How well do first-principles methods describe Sn(OH)Cl3·3H2O (P21/c)?

Volume
- calculated, r2SCAN+rVV10: 12.34 Å³/atom
- measured: 13.15 Å³/atom (diffraction)